| formula | space group | case | method | remark | result | observed |
|---|---|---|---|---|---|---|
| Hf2WMoSi8 | Cmm2 | - | SCAN | - | E$_{form}$ -0.29 eV/atom | - |
| trigonal MgCd$_{5}$Se$_{3}$Te$_{3}$ | No. 156 | - | optB86b-vdW | - | E$_{form}$ -0.55 eV/atom | - |
| orthorhombic La$_{2}$Ti$_{2}$O$_{7}$ | No. 36 | - | PET-MAD-S 1.6 (machine-learned potential) | - | V/N 12.6 Å3/atom | La2Ti2O7 (P21): volume 12.65 Å³/atom (diffraction) |
| rhombohedral Sc$_{2}$PbHfO$_{6}$ | No. 148 | at a pressure of 3 GPa | r2SCAN+SOC | - | V/N 14.0 Å3/atom | - |
| rhombohedral ScIn$_{2}$AlO$_{6}$ | No. 146 | - | PBEsol | - | bulk modulus K 184 GPa | - |
| orthorhombic SnPbSi$_{2}$Ge$_{4}$ | No. 42 | -3% (001) biaxial strain | PBEsol | - | computed E$_{g}$ 0.00 eV | - |
| monoclinic SnPbGe$_{2}$Si$_{16}$ | No. 6 | +4.5% biaxial strain parallel to (001), zero out-of-plane strain | PBE | - | average nearest-neighbor distance 2.432 Å; shortest Ge–neighbor distance in the first coordination shell 2.458 Å; maximum distance from Ge to its first-shell neighbors 2.521 Å | - |
| hexagonal WReTe$_{4}$ | No. 187 | - | rev-vdW-DF2 | - | elastic tensor component C$_{33}$ 46.84 GPa; elastic tensor component C$_{44}$ 20.93 GPa; VRH Poisson's ratio 0.260 | - |
| La2NiO4 | Fmmm | - | HSEsol | - | computed E$_{g}$ 2.49 eV | La2NiO4 (K2NiF4 type): band gap 4.0 eV (stoichiometric, insulating) |
| hexagonal HfB$_{2}$ | - | +2.4% biaxial strain parallel to (0001), zero out-of-plane strain | PW91 | - | electronic DOS in a window of about ±0.2 eV centered on the Fermi energy 0.112 states/eV per atom; total energy per atom referenced to zero strain 21.46 meV atom⁻¹; ⟨σ$_{∥}$⟩ (tension positive) 14.33 GPa | - |
| cubic TaGe | No. 216 | - | PBE | doubtful: the cell is unstable against strain in DFT | elastic tensor component C$_{11}$ 96.40 GPa; elastic tensor component C$_{12}$ 83.17 GPa; elastic tensor component C$_{44}$ -11.70 GPa | - |
| BaMn2As2 | I4/mmm | -0.5% biaxial strain in the (001) plane | LDA | - | computed E$_{g}$ 0.00 eV | unstrained BaMn2As2 (I4/mmm): band gap 0.86 eV (single crystal, infrared transmission) |
| trigonal AuBiS$_{2}$ | No. 156 | at the lattice parameters of AuInS$_{2}$ | r2SCAN | - | electronic DOS in a window of about ±0.2 eV centered on the Fermi energy 0.246 states/eV per atom; mean magnitude of the group velocity on the Fermi surface 4.798 10⁵ m/s | - |
| orthorhombic Pb$_{2}$SnSe$_{3}$ | No. 47 | at a pressure of 3 GPa | PBEsol | - | V/N 23.7 Å3/atom | - |
| orthorhombic TaVN$_{2}$ | No. 25 | uniaxial [100] strain of -3% | revPBE | - | V/N 9.8 Å3/atom | - |
| MgSnN2 | R3m | - | PW91 | - | elastic tensor component C$_{44}$ 42.40 GPa | - |